* C2H5OCl [P21]: r2SCAN+D4 volume per atom 11.2 Å³ per atom
* B2Ir2Lu [P6222]: DFT-r2SCAN calculated energy gap 0.00 eV
* AuCl3Rb [P42/mnm]: r2SCAN+rVV10 formation energy per atom -1.25 eV atom⁻¹
* As4Nb5Ni4 [I4/m]: DFT-PBE modulus of elasticity in shear 83 GPa, Young modulus 218 GPa
* AgLiMn2O5 [C2/m]: DFT-PBEsol formation energy per atom -1.51 eV atom⁻¹
* antifluorite CMg2: DD-r2SCANH calculated energy gap 1.71 eV
* LaAg [Pnma]: DFT-r2SCAN volume per atom 28.7 Å³ per atom [expt.: LaAg (Pm-3m): volume = 26.58 Å³/atom (diffraction)]
* MnN4Ta3 [P2/c]: DFT-r2SCAN volume per atom 10.6 Å³ per atom
* Cs2KO6Os [Cmcm]: DFT-r2SCAN (remark: the magnetic order is undecided) total magnetic moment per atom 0.10 μ_B/atom
* Al4FeRe [Cmmm]: DFT-r2SCAN calculated energy gap 0.00 eV
* I7Sc3Se [P3m1]: r2SCAN+rVV10 total magnetic moment per atom 0.00 μ_B/atom
* CsH3V [Ama2]: r2SCAN+rVV10 maximum local magnetic moment 1.91 Bohr magnetons, magnetisation μ0M 0.00 T, magnetic energy difference ΔE = E_other − EFM (lowest-energy other order) -46 meV per magnetic atom
* B2MgOTi2 [Cmmm]: DFT-PBE formation energy per atom -1.25 eV atom⁻¹
* FeUN2Br2 [Cmcm]: r2SCAN+rVV10 (remark: the magnetic order is undecided) total magnetic moment per atom 0.00 μ_B/atom
* Co3Hg2O7 [Cm]: DFT-r2SCAN volume per atom 15.6 Å³ per atom
* Au3Cs3P2 [Cmce]: DFT-HSE06 calculated smallest direct band-gap energy Eg,dir 1.81 eV
* hexagonal CaH2: DFT-r2SCAN volume per atom 11.1 Å³ per atom [expt.: CaH2 (Pnma): volume = 12.25 Å³/atom (150 K, diffraction)]
* AsBaISr [R3m]: DD-RSH-CAM with spin-orbit coupling calculated energy gap 2.42 eV
* CsRbSn2 [C2/c]: DFT-HSE06 calculated smallest direct band-gap energy Eg,dir 1.49 eV
* Li6Ni13Si6O32 [C2/m]: r2SCAN+U (remark: the magnetic order is undecided) maximum local magnetic moment 1.66 Bohr magnetons
* CsScBr4 [I41/a]: DFT-PBE volume per atom 44.9 Å³ per atom
* B4C5Ta6Zr [R3m]: DFT-r2SCAN calculated energy gap 0.00 eV
* Os3C4O4Br8 [P1]: r2SCAN+rVV10 ρ 4.88 g/cc, cohesive energy Ec 4.75 eV atom⁻¹
* CrNaO6Tc2 [R3]: r2SCAN+U maximum local magnetic moment 2.38 Bohr magnetons, magnetisation μ0M 0.00 T, magnetic energy difference ΔE = E_other − EFM (lowest-energy other order) -111.8 meV per magnetic atom